DFT results

* cubic ordered Cr3Ga0.5Al0.5 (Pm-3): PBEsol cell volume per atom 11.8 Å^3/atom
* HgZn4Se4Te (Imm2): PBEsol+D3 harmonic mean of the directional hole effective masses 0.171 m₀
* tetragonal LaRu2Cd2B (P4/mmm), +1.5% equibiaxial strain in (001): PBE DOS within ~0.2 eV of E_F 0.612 states/eV per atom
* HfWTi2O8 (Cmm2): SevenNet-0 (machine-learned potential) cell volume per atom 11.6 Å^3/atom
* cubic CuSO4 (F-43m): WC magnetic moment per atom 0.17 μ_B/atom
* cubic V3InN4 (Pm-3m): PBE (remark: not the ground state) cell volume per atom 10.1 Å^3/atom
* CsRbPtI6 (F-43m): PBEsol mass per unit volume 5.535 g/cm³, mean NN distance 2.961 angstrom, a 11.21 angstrom, Pt-site bond length averaged over the 6 nearest neighbours 2.673 angstrom
* tetragonal LaPbAlNbO6 (I-4m2): r²SCAN+rVV10 cell volume per atom 12.0 Å^3/atom
* monoclinic ordered In0.5Ga0.5Se0.5Te0.5 (Cm), -1.5% equibiaxial strain in (100): PBE+D3(BJ) a 16.96 angstrom, b 3.995 angstrom, c lattice constant 6.858 angstrom, mass per unit volume 5.622 g/cm³, mean NN distance 2.607 angstrom, min. Se–1NN distance 2.504 angstrom
* orthorhombic ordered Zn0.5Hg0.5S0.75Se0.25 (Pmm2), uniaxial [100] strain of -0.8%: Stillinger-Weber (force field) cell volume per atom 23.1 Å^3/atom
* ZrWC (Pm): r²SCAN+rVV10 DOS within ~0.4 eV of E_F 0.429 states/eV per atom
* orthorhombic MnFeNi2 (Pmmm), -3.6% equibiaxial strain in (001): PBEsol distance from Mn to its farthest first-shell neighbor 2.543 angstrom, (001) out-of-plane strain 2.760 %
* wurtzite AlSb (P63mc): PBEsol bulk modulus 54 GPa [expt.: AlSb (zincblende, F-43m): bulk modulus = 58.2 GPa]
* orthorhombic LaAlO3 (Imma), +2.4% equibiaxial strain in (001): PBE computed E_g 3.85 eV [expt.: unstrained LaAlO3 (amorphous): band gap = 5.6 eV]
* orthorhombic ordered Ge0.5Sn0.5O2 (Cmmm): LDA computed min. direct gap 1.235 eV
* tetragonal ordered Mg0.5Zn0.5O (P4/mmm), uniaxial [100] strain of -1.5%: PBE cell volume per atom 9.8 Å^3/atom
* orthorhombic SiO2 (Imma), +0.8% equibiaxial strain in (100): PBE average electron effective mass 0.61 m₀ [expt.: SiO2 (amorphous): electron mass = 0.5 m_e (film, tunnelling effective mass, thermally grown thin oxide, Fowler-Nordheim tunnelling)]
* rhombohedral Pb3CdSSe3 (R3m), -2% equibiaxial strain in (0001): PBEsol (remark: doubtful: the gap is so narrow that the bands may be inverted) harmonic mean of the directional hole effective masses 0.212 m₀
* monoclinic InHgAsS3 (Cc), +0.75% equibiaxial strain in (001): PBE (remark: doubtful) average electron effective mass 0.64 m₀
* layered perovskite Sr2RuO4, under +2.25% shear between [100] and [001]: PBE DOS within ~0.2 eV of E_F 0.508 states/eV per atom, spin polarization around the Fermi energy 9.54 %, maximum spin magnetic moment on a single atom 0.193 μB, strain energy per atom 1.358 meV/atom, shear stress component 1.386 GPa
* trigonal ordered Mg0.5Cd0.25Zn0.25Te (P3m1): PW91 harmonic mean of the directional hole effective masses 0.320 m₀
* AlN (Pa-3): r²SCAN+rVV10 (remark: doubtful: it includes the strain energy of another functional's geometry) formation energy per atom -1.28 eV per atom [expt.: AlN (P63mc): formation enthalpy = -318 kJ/mol (298 K, Kubaschewski thermochemical tables)]
* Si (Pm-3m), at 10 GPa: PBE cell volume per atom 15.0 Å^3/atom [expt.: Si (Fd-3m) at ambient pressure: volume = 20.02 Å³/atom (298 K, diffraction)]
* trigonal ordered Ga0.5In0.5As (P3m1): LDA (remark: without LO-TO splitting) highest optical phonon frequency at Γ 259 cm-1